First-principles data

According to r2SCANh, the lithium copper magnesium sulfide LiCuMgS2 (P21/m, monoclinic) has a computed minimum direct band gap of 2.83 eV, a mass density of 3.37 g/cm³ and a ΔE vs. competing phases of 29 meV atom⁻¹.
At the HSE06 level, Cs2OHCl (P21/m, monoclinic) shows a computed minimum direct band gap of 5.44 eV.
According to HSE06, the bismuth copper sulfide BiCuS2 (Cmc21, orthorhombic) has a computed minimum direct band gap of 1.62 eV. Experiment gives BiCuS2 (Pnma) a band gap of 1.65 eV.
According to HSE06, the bismuth copper tungsten oxide BiCuW2O8 (P-1, triclinic) has a computed minimum direct band gap of 2.45 eV. In experiments on it, the smallest direct gap is 1.95 eV (triclinic, powder, UV-vis absorption).